When TlCaI3 in Cmcm is calculated with PBEsol ΔSCF, scaled to measurement, the estimated energy of Ce³⁺'s lowest 4f-5d absorption is 3.30 eV.